Simulation summary

formula; symmetry; system; theory; remark; result; experiment
AuAgCu2; Pmmm, orthorhombic; -; PET-OMat-S (machine-learned potential); -; "G_VRH 31.95 GPa; aggregate Young's modulus Y (VRH) 88.22 GPa; polycrystalline Poisson's ratio ν (Hill average) 0.381; isotropic aggregate V_P 3.703 km s⁻¹; transverse sound velocity v_t of the polycrystalline aggregate 1.627 km s⁻¹; Debye temperature from elastic constants 222.4 K"; -
PtAuAg2; R-3m, rhombohedral; (11-20) surface plane, 7.0 Å thick; TM; doubtful; N(E) within ~0.2 eV of E_F 0.371 states/eV per atom; -
LaZnPS; R-3m, rhombohedral; (11-20) surface plane, 4.3 Å thick; r2SCAN; -; specific surface energy 0.51 J/m²; -
Ta2Sn3Se10; P-1, triclinic; -; vdW-DF-cx; -; N(E) within ~0.4 eV of E_F 0.271 states/eV per atom; -
Pt3Au; Cmmm, orthorhombic; zinc dopant on a gold site, substituted fraction x = 1/8; PBEsol; -; substitution energy E_sub -1.66 eV; -
Y4AuCu2Zn; R-3m; (10-10) surface, 4.3 Å film; BLYP; -; N(E) within ~0.2 eV of E_F 1.267 states/eV per atom; -
CaRhIrSn2; P4/nmm, tetragonal; (100) surface plane, 8.8 Å thick; LDA; doubtful: it includes the strain energy of another functional's geometry; specific surface energy 1.22 J/m²; -
Zr4CuGa; P4/mcc; (101) surface, 4.1 Å film; HSEsol; -; N(E) within ~0.2 eV of E_F 0.813 states/eV per atom; -
Ag6Cu; R-3m, rhombohedral; (11-20) surface plane, 7.1 Å thick; HSE06; doubtful: it includes the strain energy of another functional's geometry; specific surface energy 0.91 J/m²; -
Cu3SbSe4; Pmm2; -; PET-OMAD-S (machine-learned potential); -; volume per atom 22.3 Å³ per atom; Cu3SbSe4 (I-42m): volume = 22.59 Å³/atom (diffraction)
bismuth oxyselenide; I4/mmm, tetragonal; zinc dopant on a bismuth site, substituted fraction x = 1/10; r2SCAN; -; substitution energy E_sub 0.85 eV; -
MgAg2GeSe4; I-4, tetragonal; -; LDA; doubtful: the gap is so narrow that the bands may be inverted; electron band mass 0.05 m0; -
Y4As3Te; P63/mmc, hexagonal; iodine dopant on a tellurium site, substituted fraction x = 1/6; BEEF-vdW; doubtful: it includes the strain energy of another functional's geometry; substitution energy E_sub 0.83 eV; -
CaTi2Ir3; P4/mmm, tetragonal; -; HSE06; -; calculated E_gap 0.00 eV; -
LaIrAs2; R-3m, rhombohedral; (11-20) surface plane, 6.1 Å thick; r2SCAN+SOC; -; E_vac − E_F 3.61 eV; -
Mg2Sc2Ag3; R-3m; (0001) surface, 21.3 Å film; PET-OMat-S (machine-learned potential); -; specific surface energy 0.68 J/m²; -
RbKCuAs; P21/m, monoclinic; -; LDA; -; "calculated largest gap near E_F 0.926 eV; calculated energy gap between occupied and unoccupied states 0.926 eV"; -
VSb2Se4; P-1; Ti substituting for V (site 1 of 2), 1 in 4; rVV10; -; substitution energy E_sub -0.65 eV; -
ScMnPb; P-62m, hexagonal; -; PBEsol; -; volume per atom 19.6 Å³ per atom; -
AuSe6Br2; P-1, triclinic; -; r2SCAN; doubtful: the average over energy may be far from the value at the Fermi level itself, and can even change the other way; N(E) within ~0.4 eV of E_F 0.290 states/eV per atom; -
Pb3Zn2S5; C2/m, monoclinic; (010) surface plane, 8.2 Å thick; HSEsol+SOC; -; calculated E_gap 1.82 eV; -
Y2ScGa9; P4/mmm, tetragonal; -; r2SCAN; -; N(E) within ~0.4 eV of E_F 0.360 states/eV per atom; -
nine-layer rhombohedral barium ruthenate; -; bismuth dopant on a barium site (site 2 of 2), substituted fraction x = 1/6; HSE06; doubtful: the cells may differ in a second way, such as a distortion that only some of them made, so their differences needn't come from the stated change; N(E) within ~0.4 eV of E_F 0.225 states/eV per atom; -
Sr8In2P; P-1; neutral Sr vacancy (6-fold site), 33-atom cell; HSE06; -; N(E) within ~0.4 eV of E_F 0.675 states/eV per atom; -
YZrAs; I4/mmm; -; r2SCAN+D3(BJ); -; N(E) within ~0.2 eV of E_F 0.797 states/eV per atom; -
Ru2Ir3Zn; P4/mmm, tetragonal; (110) surface plane, 5.7 Å thick; r2SCAN+SOC; -; E_vac − E_F 5.08 eV; -
Cu2ZnSiS3Te; Cm; (010) surface, 7.5 Å film; HSE06; -; calculated E_gap 2.83 eV; -
RbLiBr2; Immm, orthorhombic; -; PET-OMAD-S (machine-learned potential); -; volume per atom 30.6 Å³ per atom; RbLiBr2 (Cmcm): volume = 31.56 Å³/atom (diffraction)
Ti2Co3Si; P63/mmc, hexagonal; (10-10) surface plane, 4.1 Å thick; HISS; -; calculated E_gap 0.00 eV; -
MoVS3Se; Pmm2, orthorhombic; -; HSE03; -; N(E) within ~0.4 eV of E_F 0.391 states/eV per atom; -
Ba4Ti3O10; Fmm2, orthorhombic; selenium dopant on an oxygen site (site 3 of 4), substituted fraction x = 1/20; PBEsol; -; "calculated largest gap near E_F 1.338 eV; calculated energy gap between occupied and unoccupied states 1.338 eV"; -
Mg4Cd3Hg3S2Se8; Pm, monoclinic; -; mBJ; -; "photon energy at which the absorption coefficient reaches 10 μm⁻¹ 2.732 eV; reflectance at 589 nm 19.39 %; index of refraction at 589 nm 2.547; optical constant k at λ = 589 nm 0.241; index of refraction at 193 nm 2.382; optical constant k at λ = 193 nm 1.330"; -